DFT results

formula, experimental value, method, cell volume per atom [Å³/atom]
tetragonal Ta5Si3, volume 15.76 Å³/atom (diffraction), rev-vdW-DF2, 15.9